Simulation summary

formula & space group & system & theory & remark & result & experiment \\
\hline
HfSi$_5$N$_8$ & I$\bar{4}$ & +1% (001) biaxial strain & evGW0@r2SCAN & - & calculated bandgap energy 5.03 eV & - \\
InNF & C2/m & - & r2SCAN+rVV10 & - & calculated minimum direct band gap 2.376 eV & - \\
WSSe & Pm & uniaxial strain ε = +1.5% along [001] & HSE06@PBE & - & calculated bandgap energy 1.47 eV & WSSe (P3m1): optical gap = 1.9 eV (film, 1 layer, 0 K, photoluminescence) \\
Pt$_3$Se$_4$Te$_2$ & Cm & - & HSE06+D3(BJ) & - & electronic density of states near the Fermi level (within about 0.2 eV) 0.190 states/eV per atom & - \\
KLiMnO$_2$ & C2/m & FM state & HISS & - & net spin moment 1.00 μ_B/atom & - \\
CrFe$_2$Ru & P4mm & - & PET-OMat-S (machine-learned potential) & not the ground state & Hill shear modulus 78.08 GPa; Hill Young's modulus E$_H$ 203.1 GPa; structural energy difference relative to the I4/mmm form -8.87 meV atom⁻¹; Hill-averaged Poisson ratio 0.301; longitudinal sound velocity v$_l$ (polycrystalline) 5.521 km/s; polycrystalline transverse sound velocity 2.948 km/s & - \\
NiAgAu$_2$In$_2$ & P3m1 & - & PET-OMat-S (machine-learned potential) & without LO-TO splitting & highest Γ-point phonon frequency 156 1/cm & - \\
Al$_6$NP$_4$As & P3m1 & at a pressure of 2 GPa & HSE06 hybrid DFT & - & calculated bandgap energy 1.07 eV & - \\